Formula & Space group & Functional & Calculated energy band gap [eV] & measured \\
\hline
MgHg$_{7}$O$_{8}$ & No. 156 & DFT-HSE06 & 0.00 & - \\
1T-HfSe$_{2}$ & No. 164 & DFT-HSE06 & 1.20 & band gap 1.13 eV (n-type) \\
Y$_{2}$TeSe$_{2}$ & No. 71 & DFT-HSE06 & 2.08 & - \\
calcite-type InBO3 & R-3c & DFT-r2SCAN & 3.57 & band gap 5.4 eV (powder) \\
Li2TiSiO5 & Pnma & PBE0 & 6.06 & - \\
CuS$_{2}$ & No. 58 & DFT-r2SCAN & 0.00 & CuS2 (pyrite, Pa-3): band gap 0 eV (a metal, no gap) \\
CaFe2O4-type SrIn$_{2}$O$_{4}$ & - & DD-r2SCANH with spin-orbit coupling & 4.57 & band gap 3.8 eV (orthorhombic, powder, UV-vis diffuse reflectance) \\
CaMg14ZnO16 & I4/mmm & DFT-HSE06 & 5.81 & - \\
Cu$_{2}$Zn$_{3}$(AsO$_{4}$)$_{4}$ & No. 1 & r2SCAN+U & 0.84 & - \\
CdZn$_{7}$O$_{8}$ & No. 156 & DFT-HSE06 & 2.22 & - \\
BaZnOSe & No. 63 & DFT-HSE06 & 2.96 & - \\
HfMoO4 & C2/m & DFT-HSE06 & 1.29 & - \\
Ga$_{2}$TeSe & No. 187 & DD-RSH-CAM with spin-orbit coupling & 1.14 & GaTe0.5Se0.5 (alloy, monoclinic, C2/m): band gap 1.8 eV (nanostructure, photoluminescence) \\
X2-Sc$_{2}$SiO$_{5}$ & No. 15 & an optimally tuned hybrid & 7.45 & - \\
TlAsO$_{2}$ & No. 57 & DFT-HSE06 & 3.22 & - \\
LaSnSbO6 & P312 & DFT-HSE06 & 5.12 & - \\